| compound | symmetry | method | cell parameter a [Å] | lab value |
|---|---|---|---|---|
| cubic Co2MnGe | Fm-3m, cubic | RPBE | 5.780 | a = 5.743 Å (L2_1 full Heusler) |
| CoSb3 | Im-3 | r2SCAN meta-GGA | 9.056 | a = 9.032 Å (powder, 300 K, synchrotron X-ray diffraction) |